Computed values

| crystal | space group | observed | functional | largest spin moment on one atom [μB] |
|---|---|---|---|---|
| MnFe2Al | I4/mmm, tetragonal | - | DFT-PBEsol | 2.075 |
| MnPS3 | C2/m | ordered moment = 4.43 μB (for Mn, by neutron diffraction) | DFT (LDA) | 3.993 |